When monoclinic BiScNa2Se2S2 (P2/m) (+0.5% (001) biaxial strain) is calculated with LC-ωPBE, the calculated band gap E_g is 6.70 eV.

When orthorhombic Pb3CdS3Se (Pmmm) is calculated with PBEsol, the calculated band gap E_g is 0.00 eV.

We ran vdW-DF-C09 on CrMn2Fe (Fm-3m) (remark: doubtful: it includes the strain energy of another functional's geometry) and found that its formation energy is 0.16 eV atom⁻¹.

When In4GaN5 (I4/m) is calculated with MACE-MPA-0 (machine-learned potential), the shear modulus (VRH average) is 95.85 GPa, the isotropic Young's modulus in the Voigt–Reuss–Hill (VRH) scheme is 243.1 GPa, the single-crystal elastic constant C11 is 285.2 GPa, the single-crystal elastic constant C12 is 112.6 GPa, the single-crystal elastic constant C13 is 125.4 GPa and the single-crystal elastic constant C33 is 273.4 GPa.

When monoclinic NiAgI4 (C2) (applied [010]–[100] shear of +4.5%) is calculated with LDA, the maximum site-projected spin moment is 1.070 μB.

When monoclinic LaRb2SbTe3S (Pm) is calculated with r²SCAN, the mass per unit volume is 4.657 g/cm³, the mean distance to the closest neighbouring atom is 3.057 Å, the a-axis lattice constant is 8.075 Å, the lattice parameter b is 4.479 Å, the unit cell dimension c is 8.776 Å and the β (conventional cell) is 108.1 °.

When rhombohedral Al4GaP2As3 (R3m) is calculated with AK13, the hole effective mass m_h* harmonically averaged over directions is 0.344 m_e.

When monoclinic Pt3Fe8Mn (P2/m) is calculated with HISS (remark: not the ground state; doubtful: the cell isn't fully relaxed), the calculated band gap E_g is 0.00 eV.

When tetragonal Sn3MgO4 (P4mm) is calculated with r2SCAN+D3(BJ), the hole effective mass m_h* harmonically averaged over directions is 0.911 m_e.

When Rb2UO4 (Cmmm) is calculated with PBEsol, the formation energy is -2.64 eV atom⁻¹. In experiments on Rb2UO4 (I4/mmm), the formation enthalpy is -1923 kJ/mol (298.15 K, solution calorimetry).

We ran LDA on SiO2 (P6222) (+1.6% uniaxial strain along [0001], other dimensions held) and found that its CBM effective mass is 0.53 m_e. Experiment gives SiO2 (amorphous) an electron mass of 0.5 m_e (film, tunnelling effective mass, thermally grown thin oxide, Fowler-Nordheim tunnelling).

When cubic PdRuCr6 (Pm-3) is calculated with MACE-MPA-0 (machine-learned potential), the shear modulus (VRH average) is 66.88 GPa, the isotropic Young's modulus in the Voigt–Reuss–Hill (VRH) scheme is 176.5 GPa, the single-crystal elastic constant C11 is 278.0 GPa, the single-crystal elastic constant C12 is 105.0 GPa, the single-crystal elastic constant C44 is 56.26 GPa and the Poisson's ratio (Hill) is 0.319.

When C5H5Cl3Ti (P21/m) (at 1.5 GPa) is calculated with r²SCAN, the calculated lowest direct bandgap is 2.758 eV.

When orthorhombic Sn3SiC (Ima2) (at 1 GPa) is calculated with PBEsol, the V/N is 19.9 Å3/atom.

We ran HSE06 on tetragonal WOBr4 (I4) (-2.25% (001) biaxial strain) and found that its calculated band gap E_g is 1.73 eV.

When trigonal HfCdN2 (P3m1) is calculated with LDA, the calculated lowest direct bandgap is 1.264 eV.